MoSi2-type Au₂Al by EAM (force field) → frequency of the lowest Γ-point optical mode (negative values denote imaginary frequencies) 95.28 cm-1
Sr₄SnTe₅ in I4/mmm, under uniaxial strain of +1.5% in the [001] direction by r²SCAN → elastic strain energy 2.026 meV atom⁻¹, stress along the uniaxial loading direction (positive for tension) 1.142 GPa
CoBi₂O₆ in P3̄1m, under uniaxial strain of +1.6% in the [0001] direction by HLE17 → magnetization M 0.3 Bohr magnetons per atom
β-indium(II) selenide by PET-OMat-S+D3(BJ) (machine-learned potential) → volume per atom 30 Å³/atom
chalcopyrite LiInSe2 in I-42d by r²SCAN → frequency of the lowest Γ-point optical mode (negative values denote imaginary frequencies) 65.16 cm-1, directionally averaged lattice thermal conductivity κ_L at 300 K 6.864 W/m-K, in-plane (⊥ c) lattice thermal conductivity at 300 K 6.237 W/m-K, c-axis κ_lat at 300 K 8.120 W/m-K, average κ_L at 300 K (isotopically pure) 7.031 W/m-K; vs experiment: LiInSe2 (Pna21): thermal conductivity = 4.9 W/(m K) (295 K)
CsVCl6 in C2/m by GGA-PBEsol → calculated E_g^dir 0.814 eV
vanadium(IV) telluride in P6̄m2 by rVV10 → max. atomic spin moment m_s 1.026 Bohr magnetons
gallium(I) iodide in C2/m by DFT-LDA → calculated E_g 0.3 eV
CdHgZn₂Te₂Se₂ in P2 by GGA-PBEsol → enthalpy of formation -0.4 eV atom⁻¹
SnSi7 in P3m1 by r²SCAN → a-axis length 3.925 Å, unit-cell parameter c 13.05 Å, density 3.007 g/cc, nearest-neighbor distance averaged over all atoms 2.388 Å, shortest bond length from Sn to its first coordination sphere 2.500 Å, maximum first-shell Sn–neighbour separation r_max 2.597 Å
V₂Co₃ in I4/mmm, under an applied pressure of 8 GPa by GGA-PBEsol → calculated E_g 0.0 eV
CdCN2 in I-4m2 by DFT-LDA → calculated E_g 2.0 eV